Relaxed structures from a DFT study of Au on Nb's site in LiNbO3 (R3c)

They can include metastable forms and reference structures, such as a clean host or a free molecule. Learned potentials proposed many of the starting structures, and made any amorphous part.

A periodic cell (AuLi16Nb15O48, charge -2), relaxed in r2SCAN with forces of up to 0.47 eV/Å left:
80
Lattice="-5.1376 -8.8986 0 -10.2753 0 0 -5.1376 -2.9662 -9.2559" pbc="T T T"
Li -20.481 -11.798 -9.179
Nb -17.922 -10.305 -8.615
Nb -12.838 -10.366 -8.541
Nb -15.417 -5.922 -8.532
Nb -10.268 -5.93 -8.533
O -9.334 -10.267 -7.97
O -14.52 -10.549 -7.667
O -17.232 -8.778 -7.701
O -12.165 -8.821 -7.675
O -14.422 -7.291 -7.659
O -9.285 -7.3 -7.672
O -11.946 -6.092 -7.65
O -6.822 -6.093 -7.677
O -9.571 -4.392 -7.662
O -11.842 -2.822 -7.679
O -14.698 -4.395 -7.62
O -6.719 -2.813 -7.598
Li -10.281 -8.963 -6.926
Li -15.414 -8.89 -6.932
Li -12.845 -4.37 -6.904
Li -7.649 -4.438 -6.858
Au -5.105 -2.946 -6.351
Nb -12.845 -7.404 -6.22
Nb -7.731 -7.413 -6.218
Nb -10.291 -2.975 -6.239
O -16.101 -10.322 -5.35
O -13.836 -8.788 -5.354
O -8.673 -8.822 -5.365
O -11.294 -4.326 -5.372
O -10.955 -10.286 -5.334
O -16.324 -7.616 -5.333
O -11.18 -7.592 -5.349
O -8.54 -5.976 -5.335
O -13.555 -5.894 -5.337
O -6.357 -4.686 -5.294
O -8.634 -3.152 -5.337
O -13.683 -3.122 -5.315
Li -7.668 -1.531 -4.659
Li -5.161 -5.974 -4.601
Li -10.333 -5.922 -4.568
Li -12.852 -1.493 -4.642
Nb -10.281 -8.973 -3.951
Nb -7.605 -4.498 -3.969
Nb -15.414 -8.913 -3.919
Nb -12.917 -4.391 -3.947
O -11.969 -9.091 -3.054
O -11.884 -5.781 -3.078
O -9.432 -4.682 -3.075
O -4.307 -4.62 -3.058
O -6.814 -9.082 -3.026
O -14.737 -7.366 -3.048
O -9.603 -7.405 -3.044
O -12.146 -2.907 -3.004
O -7.022 -2.92 -3.027
O -9.303 -1.383 -3.028
O -4.137 -1.375 -2.997
O -6.762 -5.859 -2.905
Li -12.811 -7.38 -2.326
Li -7.743 -7.428 -2.279
Li -10.249 -3.021 -2.322
Li -5.154 -2.97 -2.305
Nb -10.253 -5.886 -1.697
Nb -5.137 -5.942 -1.589
Nb -7.696 -1.485 -1.621
Nb -2.545 -1.488 -1.589
O -13.664 -6.038 -0.867
O -13.506 -8.848 -0.752
O -11.263 -7.291 -0.819
O -8.378 -8.852 -0.695
O -6.114 -7.316 -0.705
O -8.612 -6.125 -0.712
O -10.932 -4.367 -0.723
O -5.812 -4.393 -0.7
O -8.691 -2.834 -0.699
O -3.543 -2.848 -0.71
O -6.019 -1.668 -0.722
O -11.151 -1.622 -0.69
Li -10.29 -8.864 -0.01
Li -7.717 -4.454 0
Li -12.809 -4.445 -0.004

A periodic cell (AuLi16Nb15O48, charge -2, atomic moments summing to 1.9 μB), relaxed in r2SCAN with forces of up to 0.18 eV/Å left:
80
Lattice="-5.1376 -8.8986 0 -10.2753 0 0 -5.1376 -2.9662 -9.2559" pbc="T T T"
Li -5.132 -2.951 -9.167
Nb -17.954 -10.367 -8.558
Nb -12.873 -10.364 -8.558
Nb -15.41 -5.963 -8.554
Nb -10.272 -5.93 -8.535
O -14.556 -10.549 -7.682
O -9.369 -10.46 -7.743
O -17.272 -8.824 -7.675
O -12.165 -8.834 -7.672
O -14.42 -7.33 -7.671
O -9.297 -7.305 -7.659
O -11.953 -6.1 -7.661
O -6.821 -6.121 -7.676
O -14.649 -4.463 -7.728
O -9.577 -4.398 -7.658
O -6.817 -2.879 -7.735
O -11.846 -2.847 -7.672
Li -10.305 -8.958 -6.895
Li -15.415 -8.9 -6.932
Li -7.637 -4.452 -6.892
Li -12.862 -4.4 -6.892
Au -5.138 -2.965 -6.344
Nb -12.838 -7.404 -6.224
Nb -7.721 -7.415 -6.227
Nb -10.269 -2.975 -6.226
O -8.427 -5.901 -5.354
O -11.227 -4.347 -5.357
O -16.093 -10.323 -5.348
O -11.032 -10.179 -5.321
O -13.839 -8.777 -5.345
O -8.675 -8.79 -5.345
O -16.311 -7.598 -5.342
O -11.178 -7.549 -5.346
O -13.551 -5.89 -5.344
O -6.221 -4.465 -5.321
O -13.572 -3.151 -5.32
O -8.603 -3.119 -5.341
Li -12.83 -10.381 -4.635
Li -10.272 -5.926 -4.572
Li -5.138 -5.927 -4.638
Li -12.847 -1.487 -4.641
Nb -10.313 -8.984 -3.954
Nb -12.899 -4.369 -3.956
Nb -7.613 -4.437 -3.955
Nb -15.411 -8.897 -3.919
O -9.604 -7.368 -3.069
O -11.851 -5.792 -3.071
O -9.37 -4.64 -3.075
O -11.97 -9.056 -2.992
O -6.814 -9.077 -3.037
O -14.726 -7.362 -3.033
O -6.73 -5.837 -2.989
O -4.268 -4.623 -3.03
O -12.13 -2.909 -2.989
O -7.006 -2.893 -3.023
O -9.292 -1.366 -3.029
O -4.146 -1.389 -3.025
Li -12.815 -7.366 -2.301
Li -7.757 -7.416 -2.314
Li -10.247 -3.012 -2.316
Li -5.139 -2.966 -2.293
Nb -10.279 -5.932 -1.716
Nb -5.15 -5.939 -1.597
Nb -7.712 -1.47 -1.597
Nb -2.556 -1.484 -1.595
O -11.289 -7.282 -0.764
O -8.609 -6.132 -0.754
O -10.935 -4.388 -0.753
O -13.546 -8.848 -0.711
O -8.418 -8.844 -0.749
O -6.121 -7.307 -0.719
O -13.732 -6.092 -0.745
O -5.827 -4.391 -0.713
O -8.687 -2.864 -0.745
O -3.56 -2.85 -0.713
O -6.032 -1.658 -0.707
O -11.168 -1.645 -0.71
Li -10.289 -8.867 -0.016
Li -12.813 -4.454 -0.003
Li -7.726 -4.472 -0.006

A periodic cell (AuLi16Nb15O48), relaxed in r2SCAN with forces of up to 0.27 eV/Å left:
80
Lattice="-5.1376 -8.8986 0 -10.2753 0 0 -5.1376 -2.9662 -9.2559" pbc="T T T"
Li -12.849 -7.402 -9.241
Li -7.708 -7.42 -9.237
Li -10.266 -2.962 -9.242
Nb -17.943 -10.377 -8.557
Nb -12.865 -10.353 -8.556
Nb -15.415 -5.956 -8.552
Nb -10.272 -5.932 -8.534
O -14.533 -10.562 -7.67
O -12.161 -8.853 -7.66
O -17.289 -8.837 -7.662
O -14.417 -7.303 -7.664
O -11.95 -6.117 -7.653
O -6.805 -6.112 -7.673
O -11.862 -2.841 -7.659
O -9.402 -10.531 -7.647
O -9.284 -7.293 -7.647
O -14.705 -4.402 -7.616
O -9.593 -4.392 -7.649
O -6.736 -2.867 -7.63
Li -15.409 -8.901 -6.903
Li -10.297 -8.918 -6.877
Li -7.677 -4.469 -6.882
Li -12.843 -4.418 -6.872
Au -5.135 -2.964 -6.384
Nb -12.844 -7.408 -6.217
Nb -7.705 -7.42 -6.219
Nb -10.266 -2.964 -6.216
O -10.982 -10.321 -5.354
O -8.371 -5.867 -5.358
O -11.274 -4.322 -5.353
O -13.716 -3.122 -5.354
O -16.096 -10.32 -5.349
O -13.838 -8.781 -5.349
O -8.679 -8.777 -5.331
O -16.302 -7.592 -5.343
O -11.171 -7.608 -5.347
O -13.535 -5.89 -5.328
O -6.111 -4.344 -5.342
O -8.607 -3.13 -5.325
Li -7.715 -10.383 -4.642
Li -10.269 -5.931 -4.611
Li -5.131 -5.914 -4.636
Li -7.69 -1.489 -4.642
Nb -10.281 -8.965 -3.938
Nb -15.409 -8.896 -3.909
Nb -12.892 -4.404 -3.94
Nb -7.642 -4.423 -3.939
O -11.966 -9.084 -3.04
O -6.812 -9.077 -3.026
O -14.725 -7.361 -3.019
O -9.612 -7.39 -3.036
O -11.866 -5.78 -3.038
O -6.708 -5.821 -3.038
O -9.351 -4.64 -3.042
O -4.245 -4.626 -3.005
O -12.15 -2.9 -3.034
O -7.017 -2.91 -2.999
O -9.288 -1.363 -3.022
O -4.148 -1.371 -3.003
Li -12.838 -7.399 -2.319
Li -7.721 -7.422 -2.321
Li -10.258 -2.976 -2.318
Li -5.134 -2.968 -2.27
Nb -10.277 -5.924 -1.666
Nb -5.154 -5.933 -1.594
Nb -7.701 -1.464 -1.596
Nb -2.554 -1.494 -1.594
O -8.377 -8.861 -0.693
O -13.537 -8.831 -0.712
O -11.282 -7.282 -0.727
O -6.143 -7.304 -0.72
O -13.767 -6.112 -0.682
O -8.615 -6.125 -0.713
O -10.943 -4.395 -0.716
O -5.833 -4.392 -0.712
O -3.555 -2.852 -0.711
O -8.694 -2.825 -0.695
O -11.156 -1.658 -0.709
O -6.032 -1.651 -0.704
Li -5.14 -8.888 -0.015

A periodic cell (AuLi16Nb15O48, charge +2, atomic moments summing to 1.7 μB), relaxed in r2SCAN with forces of up to 0.36 eV/Å left:
80
Lattice="-5.1376 -8.8986 0 -10.2753 0 0 -5.1376 -2.9662 -9.2559" pbc="T T T"
Li -12.842 -7.378 -9.252
Li -7.734 -7.423 -9.245
Li -10.243 -3.007 -9.248
Nb -17.953 -10.371 -8.559
Nb -12.847 -10.345 -8.563
Nb -15.404 -5.935 -8.554
Nb -10.272 -5.945 -8.574
O -14.513 -10.59 -7.669
O -9.469 -10.495 -7.677
O -12.16 -8.868 -7.652
O -17.3 -8.836 -7.665
O -14.415 -7.287 -7.661
O -9.25 -7.265 -7.665
O -11.945 -6.167 -7.693
O -9.659 -4.381 -7.673
O -6.776 -6.05 -7.631
O -14.663 -4.359 -7.649
O -6.709 -2.909 -7.626
O -11.933 -2.835 -7.602
Li -12.784 -4.532 -6.991
Li -7.816 -4.459 -6.993
Li -15.399 -8.897 -6.911
Li -10.278 -8.834 -6.915
Au -5.121 -2.907 -6.417
Nb -12.851 -7.404 -6.228
Nb -7.678 -7.406 -6.231
Nb -10.276 -2.95 -6.231
O -16.078 -10.311 -5.361
O -11.01 -10.272 -5.408
O -13.833 -8.77 -5.357
O -13.513 -5.828 -5.378
O -8.319 -5.813 -5.369
O -11.339 -4.298 -5.357
O -8.601 -3.184 -5.357
O -8.69 -8.722 -5.344
O -16.29 -7.596 -5.345
O -11.175 -7.587 -5.344
O -5.935 -4.295 -5.269
O -13.775 -2.929 -5.302
Li -10.261 -5.94 -4.664
Li -7.65 -10.255 -4.598
Li -15.343 -5.996 -4.6
Li -7.701 -1.513 -4.647
Nb -10.286 -8.926 -3.953
Nb -15.388 -8.904 -3.91
Nb -12.807 -4.513 -3.885
Nb -7.794 -4.452 -3.867
O -11.956 -9.103 -3.057
O -6.74 -5.81 -3.056
O -4.278 -4.627 -3.104
O -4.122 -1.409 -3.106
O -6.798 -9.101 -3.042
O -14.723 -7.354 -3.037
O -9.617 -7.391 -3.003
O -11.882 -5.858 -2.978
O -9.446 -4.633 -3.005
O -12.157 -2.947 -3.049
O -7.026 -2.93 -3.05
O -9.274 -1.38 -3.044
Li -12.871 -7.468 -2.304
Li -7.704 -7.456 -2.345
Li -5.14 -2.972 -2.341
Li -10.283 -2.944 -2.292
Nb -10.28 -5.967 -1.576
Nb -5.165 -5.934 -1.618
Nb -7.699 -1.47 -1.611
Nb -2.57 -1.503 -1.619
O -8.369 -8.877 -0.703
O -13.526 -8.836 -0.728
O -11.277 -7.33 -0.673
O -6.156 -7.301 -0.737
O -13.784 -6.124 -0.692
O -8.605 -6.121 -0.686
O -10.955 -4.438 -0.671
O -5.835 -4.397 -0.744
O -3.571 -2.865 -0.745
O -8.706 -2.828 -0.712
O -11.172 -1.696 -0.736
O -6.028 -1.662 -0.736
Li -15.416 -8.908 -0.112

A periodic cell (AuLi16Nb15O48, charge +4, atomic moments summing to 1.7 μB), relaxed in r2SCAN with forces of up to 0.31 eV/Å left:
80
Lattice="-5.1376 -8.8986 0 -10.2753 0 0 -5.1376 -2.9662 -9.2559" pbc="T T T"
Li -12.794 -7.335 -9.253
Li -7.794 -7.459 -9.248
Li -10.242 -3.008 -9.226
Nb -17.994 -10.388 -8.56
Nb -12.867 -10.333 -8.566
Nb -15.431 -6.021 -8.631
Nb -10.26 -5.93 -8.589
O -14.585 -4.334 -7.906
O -6.746 -3.087 -7.901
O -14.525 -10.575 -7.659
O -9.516 -10.546 -7.703
O -17.338 -8.835 -7.657
O -14.391 -7.29 -7.676
O -9.217 -7.245 -7.668
O -11.919 -6.239 -7.685
O -9.702 -4.376 -7.659
O -11.955 -2.823 -7.602
O -12.104 -8.985 -7.517
O -6.715 -6.018 -7.547
Li -12.731 -4.576 -7.078
Li -10.221 -8.784 -7.02
Li -7.871 -4.484 -7.003
Li -15.406 -8.898 -6.905
Au -5.214 -3.119 -6.661
Nb -12.852 -7.41 -6.222
Nb -7.691 -7.435 -6.233
Nb -10.298 -2.921 -6.229
O -6.039 -4.522 -5.558
O -13.85 -8.762 -5.355
O -13.49 -5.798 -5.39
O -8.404 -5.845 -5.36
O -8.602 -3.166 -5.379
O -16.103 -10.3 -5.346
O -8.746 -8.754 -5.321
O -11.172 -7.662 -5.308
O -16.32 -7.597 -5.335
O -11.393 -4.255 -5.349
O -4.077 -2.613 -5.036
O -5.292 -1.991 -4.94
Li -10.316 -5.901 -4.78
Li -15.339 -5.99 -4.609
Li -7.615 -10.239 -4.488
Li -7.888 -1.486 -4.529
Nb -15.403 -8.873 -3.902
Nb -7.836 -4.501 -3.928
Nb -10.181 -8.736 -3.818
Nb -12.771 -4.569 -3.836
O -6.962 -2.915 -3.173
O -11.904 -9.131 -3.126
O -6.729 -5.779 -3.09
O -4.265 -4.628 -3.12
O -12.238 -2.912 -3.104
O -9.251 -1.354 -3.059
O -6.786 -9.085 -3.012
O -14.719 -7.333 -3.044
O -11.836 -5.89 -2.951
O -9.433 -4.589 -2.973
O -9.503 -7.256 -2.938
O -4.124 -1.24 -2.923
Li -10.324 -2.872 -2.383
Li -12.885 -7.48 -2.31
Li -7.597 -7.423 -2.305
Li -5.11 -2.962 -2.338
Nb -5.156 -5.904 -1.63
Nb -7.671 -1.47 -1.637
Nb -2.572 -1.495 -1.577
Nb -10.262 -5.945 -1.511
O -13.477 -8.811 -0.793
O -6.178 -7.252 -0.772
O -5.824 -4.368 -0.759
O -11.126 -1.742 -0.811
O -8.361 -8.86 -0.662
O -13.779 -6.128 -0.699
O -11.026 -4.41 -0.673
O -3.543 -2.877 -0.711
O -8.657 -2.835 -0.733
O -6.018 -1.659 -0.74
O -11.244 -7.305 -0.647
O -8.592 -6.054 -0.616
Li -15.432 -8.926 -0.284

A periodic cell (AuLi16Nb15O48, charge -3, atomic moments summing to 1 μB), relaxed in r2SCAN with forces of up to 0.51 eV/Å left:
80
Lattice="-5.1376 -8.8986 0 -10.2753 0 0 -5.1376 -2.9662 -9.2559" pbc="T T T"
Li -10.229 -11.819 -9.121
Nb -17.934 -10.328 -8.594
Nb -12.858 -10.371 -8.548
Nb -15.411 -5.943 -8.54
Nb -10.273 -5.93 -8.531
O -9.344 -10.312 -7.921
O -14.545 -10.541 -7.673
O -17.244 -8.793 -7.689
O -12.167 -8.817 -7.672
O -14.425 -7.319 -7.659
O -9.3 -7.309 -7.664
O -11.952 -6.086 -7.653
O -6.834 -6.109 -7.674
O -14.651 -4.449 -7.719
O -9.567 -4.398 -7.663
O -6.799 -2.854 -7.702
O -11.836 -2.838 -7.674
Li -10.298 -8.986 -6.908
Li -15.417 -8.894 -6.934
Li -12.862 -4.366 -6.896
Li -7.625 -4.434 -6.876
Au -5.113 -2.962 -6.292
Nb -12.838 -7.402 -6.222
Nb -7.732 -7.407 -6.22
Nb -10.284 -2.982 -6.236
O -8.67 -8.811 -5.357
O -11.236 -4.35 -5.364
O -16.092 -10.325 -5.342
O -11.021 -10.164 -5.317
O -13.836 -8.78 -5.341
O -16.322 -7.613 -5.332
O -11.184 -7.544 -5.34
O -8.521 -5.958 -5.339
O -13.559 -5.892 -5.34
O -6.339 -4.659 -5.302
O -13.543 -3.14 -5.304
O -8.614 -3.133 -5.348
Li -15.423 -5.96 -4.616
Li -12.84 -1.487 -4.635
Li -7.677 -1.507 -4.64
Li -10.312 -5.923 -4.549
Nb -10.308 -8.987 -3.957
Nb -7.602 -4.478 -3.971
Nb -12.914 -4.366 -3.958
Nb -15.413 -8.907 -3.919
O -9.596 -7.378 -3.062
O -11.857 -5.79 -3.085
O -9.41 -4.653 -3.08
O -4.303 -4.617 -3.053
O -11.969 -9.059 -2.998
O -6.813 -9.079 -3.03
O -14.732 -7.365 -3.043
O -12.13 -2.915 -2.968
O -7.007 -2.896 -3.039
O -9.301 -1.377 -3.026
O -4.139 -1.392 -3.015
O -6.758 -5.851 -2.919
Li -12.804 -7.359 -2.309
Li -7.762 -7.423 -2.288
Li -10.247 -3.027 -2.31
Li -5.152 -2.966 -2.309
Nb -10.262 -5.91 -1.728
Nb -5.145 -5.941 -1.592
Nb -7.703 -1.483 -1.608
Nb -2.553 -1.487 -1.59
O -11.276 -7.286 -0.803
O -13.681 -6.047 -0.837
O -13.528 -8.856 -0.731
O -8.413 -8.845 -0.738
O -6.109 -7.314 -0.711
O -8.61 -6.129 -0.745
O -10.928 -4.377 -0.746
O -5.82 -4.391 -0.701
O -8.68 -2.864 -0.734
O -3.552 -2.851 -0.704
O -6.021 -1.667 -0.714
O -11.164 -1.629 -0.697
Li -10.297 -8.856 -0.019
Li -7.729 -4.478 -0.002
Li -12.796 -4.446 -0.004

A periodic cell (AuLi16Nb15O48, charge -1, atomic moments summing to 1 μB), relaxed in r2SCAN with forces of up to 0.25 eV/Å left:
80
Lattice="-5.1376 -8.8986 0 -10.2753 0 0 -5.1376 -2.9662 -9.2559" pbc="T T T"
Li -15.41 -11.843 -9.247
Li -10.25 -11.835 -9.233
Li -17.963 -7.417 -9.242
Li -12.853 -7.409 -9.245
Nb -17.931 -10.35 -8.569
Nb -12.854 -10.357 -8.547
Nb -15.416 -5.945 -8.543
Nb -10.271 -5.931 -8.529
O -9.369 -10.411 -7.783
O -14.527 -10.558 -7.662
O -17.255 -8.809 -7.675
O -12.162 -8.841 -7.658
O -14.417 -7.301 -7.659
O -9.287 -7.3 -7.654
O -6.812 -6.101 -7.668
O -11.851 -2.836 -7.662
O -11.948 -6.105 -7.648
O -14.701 -4.408 -7.62
O -9.579 -4.396 -7.647
O -6.738 -2.844 -7.619
Li -15.407 -8.898 -6.909
Li -10.293 -8.927 -6.892
Li -7.673 -4.46 -6.867
Li -12.847 -4.4 -6.883
Au -5.126 -2.961 -6.365
Nb -12.845 -7.405 -6.213
Nb -7.713 -7.421 -6.217
Nb -10.275 -2.968 -6.221
O -11.28 -4.326 -5.358
O -16.102 -10.321 -5.343
O -10.973 -10.301 -5.339
O -13.836 -8.784 -5.346
O -8.675 -8.796 -5.341
O -16.309 -7.595 -5.332
O -11.173 -7.593 -5.345
O -13.547 -5.893 -5.327
O -8.436 -5.911 -5.344
O -6.222 -4.491 -5.317
O -13.704 -3.124 -5.329
O -8.622 -3.135 -5.318
Li -10.291 -5.927 -4.584
Li -5.148 -5.937 -4.615
Li -7.682 -1.502 -4.647
Li -2.578 -1.491 -4.64
Nb -10.284 -8.975 -3.944
Nb -15.411 -8.903 -3.908
Nb -7.617 -4.451 -3.946
Nb -12.902 -4.392 -3.942
O -9.388 -4.663 -3.056
O -11.97 -9.084 -3.04
O -6.813 -9.075 -3.021
O -14.726 -7.367 -3.024
O -9.612 -7.399 -3.042
O -11.877 -5.779 -3.05
O -6.737 -5.844 -2.975
O -4.27 -4.623 -3.023
O -12.143 -2.903 -3.015
O -7.016 -2.918 -3.004
O -9.295 -1.371 -3.019
O -4.143 -1.374 -2.998
Li -12.824 -7.391 -2.32
Li -7.734 -7.426 -2.299
Li -10.249 -2.999 -2.317
Li -5.137 -2.969 -2.278
Nb -10.264 -5.908 -1.681
Nb -5.144 -5.934 -1.589
Nb -7.698 -1.468 -1.6
Nb -2.549 -1.49 -1.587
O -11.271 -7.283 -0.769
O -8.381 -8.858 -0.694
O -13.523 -8.837 -0.723
O -6.122 -7.308 -0.703
O -13.722 -6.079 -0.749
O -8.61 -6.128 -0.713
O -10.935 -4.382 -0.717
O -5.826 -4.392 -0.703
O -3.549 -2.851 -0.706
O -8.69 -2.827 -0.694
O -6.025 -1.655 -0.706
O -11.153 -1.637 -0.698

A periodic cell (AuLi16Nb15O48, charge +1, atomic moments summing to 0.9 μB), relaxed in r2SCAN with forces of up to 0.48 eV/Å left:
80
Lattice="-5.1376 -8.8986 0 -10.2753 0 0 -5.1376 -2.9662 -9.2559" pbc="T T T"
Li -12.842 -7.377 -9.238
Li -7.721 -7.415 -9.234
Li -10.255 -2.98 -9.242
Nb -17.956 -10.367 -8.552
Nb -12.856 -10.347 -8.553
Nb -15.42 -5.946 -8.541
Nb -10.268 -5.933 -8.54
O -14.523 -10.573 -7.666
O -17.298 -8.832 -7.659
O -14.417 -7.294 -7.659
O -9.274 -7.284 -7.651
O -11.951 -6.137 -7.666
O -6.805 -6.098 -7.662
O -9.42 -10.527 -7.643
O -12.159 -8.863 -7.639
O -14.698 -4.385 -7.61
O -9.614 -4.384 -7.65
O -6.721 -2.884 -7.61
O -11.894 -2.834 -7.627
Li -15.411 -8.894 -6.899
Li -10.284 -8.889 -6.892
Li -12.821 -4.478 -6.924
Li -7.712 -4.476 -6.901
Au -5.149 -2.94 -6.387
Nb -12.849 -7.406 -6.217
Nb -7.702 -7.411 -6.216
Nb -10.273 -2.953 -6.219
O -16.094 -10.312 -5.351
O -11.004 -10.322 -5.352
O -8.361 -5.849 -5.355
O -11.31 -4.308 -5.352
O -13.841 -8.772 -5.347
O -8.698 -8.76 -5.334
O -16.301 -7.59 -5.342
O -11.174 -7.6 -5.34
O -13.526 -5.852 -5.35
O -6.091 -4.329 -5.329
O -13.78 -3.052 -5.313
O -8.613 -3.142 -5.325
Li -7.699 -10.332 -4.627
Li -15.401 -5.925 -4.645
Li -10.258 -5.932 -4.624
Li -7.71 -1.489 -4.643
Nb -15.405 -8.891 -3.903
Nb -10.283 -8.924 -3.927
Nb -12.841 -4.469 -3.9
Nb -7.681 -4.422 -3.912
O -11.962 -9.082 -3.041
O -6.815 -9.084 -3.032
O -9.607 -7.378 -3.017
O -14.727 -7.35 -3.023
O -11.862 -5.812 -3.004
O -6.714 -5.813 -3.038
O -9.372 -4.644 -3.024
O -4.254 -4.618 -3.042
O -12.162 -2.912 -3.045
O -7.023 -2.903 -3.007
O -9.289 -1.359 -3.019
O -4.145 -1.379 -3.038
Li -12.853 -7.426 -2.307
Li -7.706 -7.431 -2.335
Li -10.263 -2.963 -2.315
Li -5.14 -2.964 -2.288
Nb -10.266 -5.929 -1.607
Nb -5.159 -5.931 -1.599
Nb -7.702 -1.464 -1.594
Nb -2.559 -1.49 -1.599
O -8.369 -8.856 -0.693
O -13.53 -8.824 -0.712
O -11.273 -7.288 -0.699
O -6.141 -7.299 -0.709
O -13.768 -6.112 -0.688
O -8.6 -6.116 -0.688
O -10.95 -4.397 -0.702
O -5.83 -4.389 -0.721
O -3.564 -2.85 -0.724
O -8.705 -2.817 -0.691
O -11.164 -1.665 -0.71
O -6.032 -1.651 -0.708
Li -15.401 -8.892 -0.045

A periodic cell (AuLi16Nb15O48, charge +3, atomic moments summing to 2.5 μB), relaxed in r2SCAN with forces of up to 0.14 eV/Å left:
80
Lattice="-5.1376 -8.8986 0 -10.2753 0 0 -5.1376 -2.9662 -9.2559" pbc="T T T"
Li -12.833 -7.367 -9.253
Nb -17.953 -10.375 -8.567
Nb -12.858 -10.355 -8.569
Nb -15.418 -5.947 -8.565
Nb -10.272 -5.931 -8.584
O -14.521 -10.588 -7.67
O -9.476 -10.518 -7.661
O -17.312 -8.832 -7.665
O -14.404 -7.283 -7.67
O -9.234 -7.243 -7.674
O -11.934 -6.188 -7.682
O -9.665 -4.376 -7.675
O -12.13 -8.916 -7.607
O -6.763 -6.054 -7.611
O -14.644 -4.347 -7.641
O -6.72 -2.944 -7.635
O -11.933 -2.833 -7.608
Li -10.241 -8.794 -6.989
Li -12.76 -4.538 -6.986
Li -7.825 -4.479 -6.991
Li -15.401 -8.899 -6.918
Au -5.135 -2.968 -6.449
Nb -12.856 -7.418 -6.232
Nb -7.692 -7.42 -6.233
Nb -10.279 -2.948 -6.232
O -16.087 -10.317 -5.357
O -13.852 -8.771 -5.361
O -8.742 -8.755 -5.368
O -13.49 -5.853 -5.365
O -8.332 -5.826 -5.351
O -11.342 -4.305 -5.355
O -8.605 -3.194 -5.363
O -11.069 -10.447 -5.314
O -11.159 -7.664 -5.341
O -16.311 -7.606 -5.346
O -5.965 -4.37 -5.31
O -13.782 -2.984 -5.311
Li -10.276 -5.931 -4.676
Li -7.677 -10.28 -4.615
Li -15.337 -6.007 -4.61
Li -7.805 -1.508 -4.617
Nb -15.41 -8.896 -3.908
Nb -10.23 -8.819 -3.877
Nb -12.795 -4.515 -3.878
Nb -7.798 -4.456 -3.875
O -11.927 -9.083 -3.065
O -6.733 -5.794 -3.056
O -4.268 -4.621 -3.112
O -12.164 -2.933 -3.051
O -6.992 -2.897 -3.123
O -4.146 -1.393 -3.11
O -6.818 -9.092 -3.043
O -14.734 -7.354 -3.033
O -9.561 -7.326 -2.974
O -11.842 -5.851 -2.975
O -9.43 -4.617 -2.974
O -9.272 -1.362 -3.042
Li -5.134 -2.97 -2.36
Li -12.869 -7.448 -2.319
Li -7.664 -7.433 -2.32
Li -10.279 -2.921 -2.307
Nb -5.16 -5.924 -1.622
Nb -7.692 -1.464 -1.624
Nb -2.564 -1.5 -1.621
Nb -10.282 -5.927 -1.534
O -3.566 -2.857 -0.752
O -8.365 -8.864 -0.702
O -13.512 -8.828 -0.736
O -11.266 -7.307 -0.67
O -6.152 -7.288 -0.729
O -13.779 -6.123 -0.688
O -8.604 -6.098 -0.655
O -10.978 -4.395 -0.663
O -5.834 -4.388 -0.75
O -8.703 -2.813 -0.713
O -11.17 -1.675 -0.721
O -6.03 -1.658 -0.743
Li -15.406 -8.886 -0.142
Li -2.611 -4.454 0
Li -5.106 -0.033 0.001

A periodic cell (AuLi16Nb15O48, charge -4), relaxed in r2SCAN with forces of up to 0.49 eV/Å left:
80
Lattice="-5.1376 -8.8986 0 -10.2753 0 0 -5.1376 -2.9662 -9.2559" pbc="T T T"
Li -5.18 -2.936 -8.806
Nb -18.009 -10.341 -8.557
Nb -12.9 -10.338 -8.577
Nb -15.408 -5.908 -8.535
Nb -10.289 -5.915 -8.531
O -9.361 -10.432 -7.782
O -6.896 -6.138 -7.751
O -14.706 -4.44 -7.76
O -6.897 -2.844 -7.834
O -14.582 -10.501 -7.683
O -17.285 -8.807 -7.678
O -12.191 -8.759 -7.713
O -14.459 -7.303 -7.653
O -9.336 -7.302 -7.66
O -11.973 -6.047 -7.674
O -9.558 -4.379 -7.673
O -11.842 -2.839 -7.685
Li -10.316 -9.028 -6.964
Li -7.594 -4.426 -7.008
Li -15.44 -8.872 -6.941
Li -13.05 -4.24 -6.873
Nb -10.301 -2.974 -6.26
Nb -12.819 -7.371 -6.236
Nb -7.722 -7.356 -6.239
Au -5.638 -2.989 -5.497
O -11.056 -9.889 -5.441
O -13.553 -5.856 -5.359
O -6.286 -4.887 -5.42
O -16.085 -10.315 -5.34
O -8.645 -8.754 -5.341
O -13.839 -8.735 -5.338
O -16.319 -7.628 -5.348
O -11.199 -7.425 -5.316
O -8.538 -5.925 -5.349
O -11.186 -4.346 -5.349
O -13.468 -3.12 -5.313
O -8.628 -3.105 -5.349
Li -12.84 -10.301 -4.659
Li -7.716 -10.347 -4.679
Li -15.342 -6.029 -4.617
Li -10.298 -5.887 -4.528
Nb -10.289 -8.924 -3.962
Nb -7.598 -4.431 -4.025
Nb -12.91 -4.297 -4.001
Nb -15.425 -8.892 -3.927
O -14.735 -7.335 -3.059
O -9.595 -7.333 -3.097
O -11.832 -5.768 -3.088
O -9.337 -4.625 -3.102
O -11.959 -9.058 -2.991
O -6.825 -9.043 -3.041
O -4.278 -4.594 -3.042
O -12.12 -2.884 -2.951
O -9.299 -1.352 -3.036
O -4.154 -1.373 -3.049
O -6.75 -5.797 -2.945
O -7.054 -2.913 -2.941
Li -7.789 -7.362 -2.29
Li -12.804 -7.332 -2.314
Li -10.229 -3.018 -2.313
Li -5.153 -2.952 -2.299
Nb -10.319 -5.888 -1.724
Nb -5.158 -5.916 -1.611
Nb -7.718 -1.458 -1.593
Nb -2.562 -1.455 -1.594
O -8.469 -8.799 -0.805
O -11.278 -7.266 -0.79
O -13.716 -6.056 -0.782
O -8.621 -6.095 -0.799
O -10.953 -4.349 -0.791
O -13.544 -8.827 -0.721
O -6.119 -7.265 -0.718
O -5.821 -4.36 -0.712
O -8.715 -2.849 -0.742
O -3.58 -2.817 -0.718
O -11.202 -1.6 -0.696
O -6.04 -1.633 -0.7
Li -10.321 -8.829 -0.028
Li -7.745 -4.468 -0.042
Li -12.803 -4.417 -0.009
